| Crystal | Symmetry | System | expt. | Method | Theoretical smallest direct gap [eV] |
|---|---|---|---|---|---|
| BaSrTe2O6 | Pm | - | - | PBE | 2.105 |
| InGa3SeS3 | P3m1 | biaxially strained by +1.6% in the (0001) plane, cell otherwise fixed | - | GW (G₀W₀@PBE) | 1.694 |
| ordered ZnS0.5Se0.5 | P-4m2 | biaxial ε_∥ = -1%, (001) plane | - | r²SCAN+rVV10 | 1.980 |
| BaSrTi2O6 (BST50) | Pm | pressure: 2 GPa | BaSrTi2O6 (alloy, Pm-3m): smallest direct gap = 3.96 eV (film, optical transmittance) | PBE | 2.530 |
| Lu2YAlO6 | I4/m | - | - | TPSS | 2.936 |
| cubic PZO | - | - | - | HSE06 | 3.463 |
| ordered CdSe0.5Te0.5 | P3m1 | - | - | HSE06@PBE | 0.825 |
| ZrO2 (zirconium dioxide) | P42/nmc | - | ZrO2 (tetragonal, P42/nmc): smallest direct gap = 5.87 eV (film, nanostructure, 5 nm layers in Al2O3 nanolaminate, Al2O3 absorption subtracted, optical transmission and reflection) | PBE0 | 6.572 |
| PtS2 (platinum disulfide) | - | sheet | - | PBE | 1.886 |
| CuGaAsCl | Cc | uniaxial strain ε = -0.75% along [010] | - | LDA | 0.434 |
| CsSnBrI2 perovskite | P4/mmm | biaxially strained by +1.5% in the (001) plane, cell otherwise fixed | CsSnBrI2 (alloy, Pm-3m): band gap = 1.37 eV (film, optical absorption onset) | r2SCAN | 0.595 |
| InGa5N6 | P3m1 | biaxial ε_∥ = +1.5%, (0001) plane | - | HSE06@PBE | 1.924 |